Formula  Space group  Case  Theory  Result  observed
GaAlO3  R-3  temperature: 300  hybrid DFT (HSE06)  lattice thermal conductivity in its best direction at 300 K by the Boltzmann equation in HSE06 16.72 W/(m K); mean lattice thermal conductivity with one isotope of each element at 300 K by the Boltzmann equation in HSE06 15.57 W/(m K); share of the heat-carrying phonons' scattering that is by four-phonon collisions at 300 K by the Boltzmann equation in HSE06 3.8 %; free path beyond which half of the heat is carried at 300 K by the Boltzmann equation in HSE06 62.8 nm; lattice thermal conductivity along a at 300 K by the Boltzmann equation in HSE06 14.82 W/(m K); lattice thermal conductivity along b at 300 K by the Boltzmann equation in HSE06 14.82 W/(m K)  -
GeSiTe3  P-31m  (10-12) surface  r2SCAN+D4  surface energy 0.25 J/m2  -
Ga4CdAs4Se  R3m  temperature: 300  hybrid DFT (HSE06)  lattice thermal conductivity in its best direction at 300 K by the Boltzmann equation in HSE06 15.42 W/(m K); mean lattice thermal conductivity with one isotope of each element at 300 K by the Boltzmann equation in HSE06 12.82 W/(m K); share of the heat-carrying phonons' scattering that is by four-phonon collisions at 300 K by the Boltzmann equation in HSE06 12.3 %; free path beyond which half of the heat is carried at 300 K by the Boltzmann equation in HSE06 66.6 nm; lattice thermal conductivity along a at 300 K by the Boltzmann equation in HSE06 15.42 W/(m K); lattice thermal conductivity along b at 300 K by the Boltzmann equation in HSE06 15.42 W/(m K)  -
Zn3Mg2SeS4  Cmc21  -  first-order quasi-harmonic phonons in HSE06 (with r2SCAN's k-mesh correction)  volume at 300 K with vibrations by HSE06 21.86 Å³ per atom; share of the positive part of the expansion at 300 K that modes with a negative Grüneisen parameter cancel, by HSE06 18 %  -
In6HgTe4  P-1  -  Boltzmann equation in r2SCAN+rVV10  mean width of the phonons, as a share of their frequency, at 300 K by the Boltzmann equation in r2SCAN 17.34 %  -
ScLaGe2O7  C2  -  hybrid DFT (HSE06)  theoretical band gap 5.77 eV  -
AgPS3  C2/m  -  r2SCAN+rVV10  net moment 0.00 μB/atom  -
stannite SnHgCu2Se4  I-42m  -  DFT (r2SCAN)  density 6.41 g/cm³; energy above competing phases -1 meV/atom; cohesive energy 3.04 eV/atom; states at Fermi level 0.01 per eV per atom  density = 6.514 g/cm³ (tetragonal, calculated from X-ray lattice parameters)
OsCrV4  Cmmm  -  DFT (r2SCAN)  bulk modulus 249 GPa  -
Th5Ge4S  I4/m  (310) face  DFT (r2SCAN)  surface energy 0.92 J/m2  -
Al2S3  I41md  -  hybrid DFT (HSE06)  theoretical band gap 4.23 eV  Al2S3 (wurtzite): band gap = 4.1 eV (298 K)
beta-CdP2  P43212  -  hybrid DFT (HSE06)  theoretical least direct gap 2.31 eV  band gap = 2.02 eV (single crystal, 293 K)
Ti4ZrSr5O15  R-3m  -  hybrid DFT (HSE06)  theoretical band gap 3.55 eV  SrTi0.8Zr0.2O3 (alloy, Pm-3m): band gap = 3.19 eV (nanostructure, UV-visible absorption onset)
Ti5Ge3  P63/mcm  -  DFT (r2SCAN)  ratio of the second-greatest to the greatest of the three principal plasma energies 0.71; share of sunlight that a flat surface absorbs 46 %; transmittance of daylight through a film 10 nm thick 25 %; plasmonic quality −ε1/ε2 at 250 nm 0.00; reflectance at 250 nm 39 %; contrast of the reflectance between polarisations at 250 nm 0 points  -
ordered Mg1.5Zn0.5Au  P-3m1  -  DFT (r2SCAN)  width of the hyperbolic range of photon energy 0.00 eV; chroma C* 0.5; lightness L* 95; redness a* 0.00; yellowness b* 0.0; least plasma energy over polarisations 7.45 eV  -
ScY2Te4  C2/m  -  r2SCAN, from the optical spectrum  plasma energy of the free electrons 2.81 eV  -